Q: What does r²SCAN+D3(BJ) give for Nb2S5Se2TeW2 (Pm, #6) (+2.25% shear strain between [010] and [100])?
A: The D(E) averaged from about 0.4 eV below to about 0.4 eV above E_F is 0.315 states/eV per atom, the energy difference ΔE with respect to the unstrained lattice is 2.177 meV atom⁻¹ and the shear stress component is 1.480 GPa.

Q: What does revTPSS give for GeBr4 (germanium tetrabromide) (P2_1/c, #14) (remark: doubtful)?
A: The reciprocal of the direction-averaged inverse hole effective mass is 3.261 m0.

Q: What does GW (G₀W₀@PBEsol) give for MoS4W (Pm, #6) (+2.25% biaxial strain in the (001) plane, other dimensions held)?
A: The calculated E_g is 1.11 eV.
In experiments on unstrained MoS4W (alloy, P63/mmc), the band gap is 1.4 eV (photoluminescence at ambient conditions).

Task: estimate the PBE+U result for Co3Na2O6Pd (C2/m, #12).
Answer: max. atomic spin moment m_s 2.650 μ_B

Task: estimate the PBEsol result for AlGa2In3P6 (Cm, #8) (+2% uniaxial strain along [100], other dimensions held).
Answer: calculated minimum direct band gap 0.806 eV

Task: estimate the SevenNet-0 (machine-learned potential) result for Co3NiSi4 (R3) (-3% uniaxial strain along [1-100]).
Answer: volume 10.9 Å³ per atom

Task: estimate the r2SCAN result for AsCd2InO2 (I4/mmm, #139) (remark: doubtful: it includes the strain energy of another functional's geometry).
Answer: ΔE_f -0.73 eV per atom

Q: What does revPBE give for Ta2O5 (tantalum pentoxide) (Cmmm, #65) (remark: without LO-TO splitting)?
A: The top zone-centre optical mode is 813 cm⁻¹.

Task: estimate the PBEsol result for Al4PAs2Sb (Pmm2).
Answer: volume 23.7 Å³ per atom

Task: estimate the r2SCAN result for Ag2CoGeO4 (Pc).
Answer: max. atomic spin moment m_s 2.640 μ_B

Q: What does PET-OMAD-S (machine-learned potential) give for anatase TiO2 (I41/amd) (-1% uniaxial strain along [001])?
A: The volume is 11.3 Å³ per atom.
In the lab, unstrained TiO2 (I41/amd) shows a volume of 11.37 Å³/atom (298 K, diffraction).

Q: What does PBEsol give for As3RbZn4 (P4/mmm, #123) (-0.8% uniaxial strain along [110])?
A: The ⟨ε_⊥⟩ is 0.306 %.